r2SCAN0+SOC run on BaScO₂F (P4/mmm) finished: theoretical E_gap = 5.93 eV
r2SCAN meta-GGA run on zinc-blende calcia (remark: without LO-TO splitting) finished: highest optical phonon frequency at Γ = 384 cm-1 [experiment: CaO (Fm-3m): highest zone-centre phonon 295 cm⁻¹ (infrared dielectric response)]
DFT-LDA run on VTi3C4 (I4/mmm) finished: formation energy = -0.82 eV per atom
DFT (PBEsol) run on Li₂CaLa₃Co₃Cu₃ (C2) finished: cell volume per atom = 19.4 Å3/atom
optB86b-vdW run on Al₆AsN₅ (P31m) (remark: doubtful: it includes the strain energy of another functional's geometry) finished: AlN–AlAs mixing energy (P63mc endmembers as reference) = 164.2 meV atom⁻¹
LDA (VWN) run on barium tantalum oxide BaTaO₃ (Pm3̄m) finished: density of states within about 0.2 eV of the Fermi energy = 0.234 states/eV per atom
r2SCAN+D3(BJ) run on gallium aluminum telluride Ga₂AlTe₃ (C2/m) finished: electron effective mass = 0.25 m_e
HSE06 hybrid DFT run on ordered SnS₀.₂₅Se₁.₇₅ (P3m1) finished: theoretical E_gap = 0.92 eV